Computed values

crystal; symmetry; method; result; measured
SrCuP; P6₃/mmc; DFT (PBE); density of states N(E) averaged over approximately E_F ± 0.2 eV 0.080 states/eV per atom; -
MnTiO₃-I; -; r2SCAN meta-GGA; volume per atom 10.8 Å^3/atom; volume = 10.89 Å³/atom (diffraction)